According to r²SCAN, a (0001)-oriented surface of trigonal Co7Ni2 [P-31m, trigonal] (12.0 Å thick) has a net spin moment of 1.58 μB/atom.
When Cs3GaP2 (P21/c) is measured, a = 11.173, b = 8.661, c = 18.939 Å (diffraction, on the paper's own axes). According to r²SCAN, Cs3GaP2 [P21/c] has a lattice parameter along the a axis of 11.23 Å, a cell parameter along the b axis of 8.745 Å, a cell parameter along the c axis of 19.07 Å and a conventional-cell β of 99.64 deg.
According to r²SCAN, Ag replacing Pt (Ag_{Pt}) (14-fold site) in tetragonal Pt3NiAl4 [P4/mmm, tetragonal] (substituted fraction x = 1/12) has a lattice parameter along the a axis of 5.944 Å, a cell parameter along the c axis of 3.136 Å, an average distance from the dopant site to its 14 nearest neighbors of 2.848 Å and a change in average atomic volume of 0.562 %.
At the HSE03 level, Ba2YPdO6 [Fm-3m] shows a density of states N(E) averaged over approximately E_F ± 0.4 eV of 0.760 states/eV per atom.
At the GGA-PBEsol level, a (010)-oriented surface of orthorhombic Ca2MgWN4 [Pmn21, orthorhombic] (12.8 Å thick) shows a computed lowest direct bandgap of 1.764 eV.
According to DFT-LDA, neutral Si on the Ru site (Si_{Ru}) in cubic LiTaRuSi [F-43m, cubic] (32-atom host supercell) (remark: doubtful) has a total magnetic moment per cell of 0.000 μ_B.
According to r²SCAN, a (110)-oriented surface of tetragonal Nb4WMo5 [P4/mmm, tetragonal] (6.8 Å thick) has a density of states N(E) averaged over approximately E_F ± 0.2 eV of 1.114 states/eV per atom.
At the r2SCAN+rVV10 level, a sheet of rhombohedral Sc2Se3 [R-3m, rhombohedral] (layer count 1) shows an electron affinity χ of 4.87 eV.
At the r²SCAN level, Al replacing Zn (Al_{Zn}) in tetragonal SrAu2ZnSn [I-4m2, tetragonal] (substituted fraction x = 1/5) shows a substitution energy E_sub of -0.27 eV.
According to r²SCAN, a (010)-oriented surface of monoclinic In6Ga2Bi [C2/m, monoclinic] (4.7 Å thick) (remark: doubtful: it includes the strain energy of another functional's geometry) has a specific surface energy of 0.36 J m⁻².
According to SevenNet-0 (machine-learned potential), the (11-20) surface of TaMo2CN2 [P-6m2] (7.2 Å film) has a specific surface energy of 1.96 J m⁻².
At the r²SCAN level, monoclinic Mo8MgAl39 [C2, monoclinic] shows a density of states N(E) averaged over approximately E_F ± 0.4 eV of 0.188 states/eV per atom.
According to HISS+SOC, a sheet of monoclinic CaTlI3 [P21/m, monoclinic] (3-layer stack) has a computed band gap of 3.81 eV.
According to GGA-PBEsol, tetragonal Mg4Sc5Au [P4/mmm, tetragonal] has a density of states N(E) averaged over approximately E_F ± 0.4 eV of 1.051 states/eV per atom.
At the vdW-DF level, a neutral missing Y atom (v_{Y}) (7-fold site) in rhombohedral Y4RuIr2 [R-3m, rhombohedral] (28-atom supercell, elemental reference states) (remark: doubtful: it includes the strain energy of another functional's geometry) shows a formation enthalpy of 3.58 eV.
At the GGA-PBEsol level, rhombohedral Zn2PbMnO6 [R3, rhombohedral] shows a calculated density of 7.471 g/cc, an average distance from each atom to its closest neighbor of 1.947 Å, a lattice parameter along the a axis of 5.222 Å, a cell parameter along the c axis of 13.80 Å and a mean Zn–neighbor distance (6 nearest neighbors) of 2.127 Å.
According to PET-OMat-S (machine-learned potential), Pt4Al3In3 [Cm] has a ΔH_f of -0.69 eV/atom.
According to HSE, monoclinic Zr5C3Sn2 [C2/m, monoclinic] has a density of states N(E) averaged over approximately E_F ± 0.4 eV of 0.247 states/eV per atom.
According to r2SCAN+D3(BJ)-ATM, a (11-20)-oriented surface of rhombohedral KLuO2 [R-3m, rhombohedral] (10.1 Å thick) has an electron affinity χ of 1.06 eV.
At the HSE12s level, a neutral missing Ge atom (v_{Ge}) in monoclinic Ba2GeTe5 [Cm, monoclinic] (32-atom host supercell) shows a density of states N(E) averaged over approximately E_F ± 0.4 eV of 0.115 states/eV per atom.
At the HISS level, a (11-20)-oriented surface of trigonal MgZn3Se3Te [P3m1, trigonal] (4.1 Å thick) shows an E_vac − E_VBM of 6.86 eV.
At the r2SCAN+SOC level, a (100)-oriented surface of tetragonal VW4Si3 [I4/mcm, tetragonal] (9.6 Å thick) shows an E_vac − E_F of 4.75 eV.
According to GGA-PBEsol, Fe2CoNi4 [I4/mmm] (remark: without LO-TO splitting) has a highest-frequency Γ mode without LO–TO splitting of 306 cm-1.
At the r²SCAN level, N replacing C (N_{C}) (site 3 of 3) in monoclinic Zr8C4O3 [C2/m, monoclinic] (substituted fraction x = 1/8) shows a density of states N(E) averaged over approximately E_F ± 0.4 eV of 0.352 states/eV per atom.
At the r²SCAN level, tetragonal AgGa3As2Se2 [P-4m2, tetragonal] shows a lattice parameter along the a axis of 3.995 Å and a cell parameter along the c axis of 11.95 Å.
According to vdW-DF2, Li3VF6 [C2/c] has a max. atomic spin moment m_s of 1.822 μ_B.
According to r²SCAN, a (110)-oriented surface of tetragonal HfMoSi4 [P4/mmm, tetragonal] (4.5 Å thick) has an average distance from each atom to its closest neighbor of 2.552 Å, a slab thickness between the outermost nuclei of 2.241 Å and a shortest interatomic distance of 2.511 Å.
At the HSE level, Zn replacing Mg (Zn_{Mg}) in tetragonal CaMgP [I4/mmm, tetragonal] (substituted fraction x = 1/10) (remark: doubtful: it includes the strain energy of another functional's geometry) shows a substitution energy E_sub of 0.48 eV.
According to optB88-vdW, the (010) surface of TlHClBr [Cm] (15.0 Å film) has an electron affinity χ of 2.53 eV.
At the r2SCAN+rVV10 level, PdAu6Cu [P4/mmm] shows a density of states N(E) averaged over approximately E_F ± 0.4 eV of 0.295 states/eV per atom.
At the HSE level, K2LaO6At [Fm-3m] shows a computed lowest direct bandgap of 2.681 eV.
According to r²SCAN, Zn replacing Ga (Zn_{Ga}) (site 2 of 3) in orthorhombic Ga5AlSb6 [Pmm2, orthorhombic] (substituted fraction x = 1/10) has a substitution energy E_sub of 0.46 eV.